DFT results

Task: estimate the MS2 result for the (10$\bar{1}$0) rhombohedral AlN$_{2}$Sc surface in R$\bar{3}$m (thickness t = 5.3 Å).
Answer: computed minimum direct energy gap 0.557 eV

Q: What does GGA-PBE give for rock-salt OSr in Fm$\bar{3}$m?
A: The computed minimum direct energy gap is 3.435 eV.
Measurements on it find a smallest direct gap of 5.79 eV (NaCl structure, 2 K, at X).

Task: estimate the HSEsol result for a 2D sheet of rhombohedral S$_{3}$Sb$_{2}$ in R$\bar{3}$m (2-layer stack).
Answer: computed minimum direct energy gap 0.807 eV
As measured, bulk S3Sb2 (Pnma) has a smallest direct gap of 1.72 eV (single crystal, optical absorption).

Task: estimate the HSE06 result for rutile-type ZrO2 in P42/mnm.
Answer: computed minimum direct energy gap 5.321 eV
As measured, ZrO2 (monoclinic, P21/c) has a smallest direct gap of 5.3 eV (electron energy loss spectroscopy).

Task: estimate the HSEsol result for zinc-blende ZnSe in F-43m.
Answer: computed minimum direct energy gap 2.381 eV
As measured, ZnSe (F-43m) has a band gap of 2.6 eV (cubic).

Q: What does LAK give for a 2D sheet of α-GeSe (3-layer stack)?
A: The computed minimum direct energy gap is 1.364 eV.
As measured, GeSe (Pnma) has a smallest direct gap of 1.52 eV (nanostructure, 4 layers, diffuse reflectance).

Q: What does GGA-PBE give for the (10$\bar{1}$0) hexagonal AsCaLi surface in P$\bar{6}$2m (thickness t = 18.6 Å)?
A: The computed minimum direct energy gap is 0.876 eV.

Q: What does HSE06@PBE give for trigonal AlAs$_{2}$Ga$_{2}$P in P3m1?
A: The computed minimum direct energy gap is 1.904 eV.